Computed values

- scheelite hafnium germanate: PBEsol computed band gap 4.22 eV
- skippenite (Bi₂Se₂Te), 2D form, N = 3 layers: HSE06@PBE computed band gap 1.07 eV; vs experiment: bulk Bi2Se2Te (alloy, R-3m): band gap = 0.25 eV (ARPES at 10-80 K)